According to r2SCAN, EuPtSb [Pnma, orthorhombic] has a bulk modulus of 91 GPa. According to r2SCAN, BaSe6Sn2Zn [P1, triclinic] has a formation energy of -0.89 eV/atom. According to PBE, CuSiSr [P6_3/mmc, hexagonal] has a computed band gap of 0.00 eV. When AgRuF7 (P21/c) is measured, the volume is 14.41 Å³/atom (diffraction). According to r2SCAN, AgRuF7 [C2/m] has a volume of 17.8 Å³/atom. According to r2SCAN, NaCuMnSe2 [P3m1] has a net magnetic moment of 0.00 μB/atom. According to HSE06, AuPS4 [C2/m, monoclinic] has a computed least direct gap of 2.45 eV. At the r2SCAN+rVV10 level, C6Cl2F4 [C2/m] shows a formation energy of -0.68 eV/atom. According to r2SCAN+rVV10, FeOCl·H2O [P2_1, monoclinic] has a largest atomic moment of 3.49 μB, a magnetisation of 0.00 T and a lead of parallel spins over the best other order of -333.7 meV per magnetic atom. According to r2SCAN, CdNb2Ni3Sn3 [C222, orthorhombic] has a formation energy of -0.25 eV/atom. At the r2SCAN level, BePdSc [Pnma, orthorhombic] shows a volume of 15.1 Å³/atom. According to a fit to the RPA's screening (on r2SCAN's bands), Cl2NaTl [R-3m, rhombohedral] has an inverse range of the screening of 1.20 Å⁻¹. At the r2SCAN level, CuO3V [Cmcm, orthorhombic] shows a density of 3.90 g/cm³, an energy above competing phases of 71 meV/atom and a cohesive energy of 5.26 eV/atom. At the r2SCAN+U level, Fe3Li4MoO8 [R-3m, rhombohedral] shows a density of 4.63 g/cm³ and an energy above competing phases of 18 meV/atom. According to PBEsol+DMFT at 600 K, thiospinel CoRh2S4 [Fd-3m, cubic] (double counting: following, kelvin: 600) has a magnetic ions' share of the states at the poorer edge of that gap of 25 %. At the r2SCAN+U level, BeF4V [Cmcm, orthorhombic] shows a largest atomic moment of 2.26 μB, a magnetisation of 0.00 T and a lead of parallel spins over the best other order of -10 meV per magnetic atom. At the r2SCAN level, BaGe2P2 [P4_2mc, tetragonal] shows a net magnetic moment of 0.00 μB/atom.